{"formula": "RbLiBeF4", "sg": "F-43m, no. 216", "xc": "r2SCAN", "magnetization M [μB per atom]": 0.0}
{"formula": "LiCaN", "sg": "Pnma, no. 62", "expt.": "formation enthalpy = -217 kJ/mol (powder, high-temperature oxide melt drop solution calorimetry)", "xc": "r2SCAN+rVV10", "enthalpy of formation [eV atom⁻¹]": -0.8}
{"formula": "NaSb3O4Cl2", "sg": "Amm2", "xc": "r2SCAN+rVV10", "atomic volume [Å³/atom]": 17}
{"formula": "BaCaNi4P4", "sg": "P4/mmm, no. 123", "xc": "r2SCAN", "ρ_calc [g cm⁻³]": 5.47, "energy relative to the most stable decomposition products [meV atom⁻¹]": 7, "crystal binding energy relative to isolated atoms [eV atom⁻¹]": 4.53, "N(EF) [per eV per atom]": 0.56}
{"formula": "Li2ZrF6", "sg": "P-31m", "xc": "HSE06", "magnetization M [μB per atom]": 0.0}
{"formula": "NiTe", "sg": "R-3m, no. 166", "xc": "r2SCAN", "phonon-limited electrical resistivity at 300 K in the lowest-resistivity direction [μΩ cm]": 18.86}
{"formula": "Ti2O3F", "sg": "C2/m, no. 12", "xc": "r2SCAN+rVV10", "magnetization M [μB per atom]": 0.0}
{"formula": "NdRu2Ir2B4", "sg": "P42, no. 77", "xc": "r2SCAN+rVV10", "majority-minus-minority spin polarisation of the current [%]": 0.0, "√⟨v_F²⟩ [10⁵ m/s]": 3.22, "minimum plasma energy ħω_p over all directions [eV]": 1.31, "ρλ figure of merit [10⁻¹⁶ Ω m²]": 33.2, "(ρλ)_min (best transport axis) [10⁻¹⁶ Ω m²]": 15.0, "(ρλ)_max (worst axis) [10⁻¹⁶ Ω m²]": 84.4}
{"formula": "TlGaS2", "sg": "I-4m2, no. 119", "expt.": "TlGaS2 (monoclinic layered, C2/c): band gap = 2.55 eV (10 K)", "xc": "HSE06", "calculated band gap [eV]": 2.0}
{"formula": "In3P2SCl", "sg": "Pmn21", "xc": "r2SCAN+rVV10", "magnetization M [μB per atom]": 0.0}
{"formula": "RbBF4", "sg": "I41/amd", "xc": "r2SCAN+rVV10", "static relative permittivity": 4}
{"formula": "Cs4PdPb2H8", "sg": "P-3m1, no. 164", "xc": "r2SCAN", "magnetization M [μB per atom]": 0.0}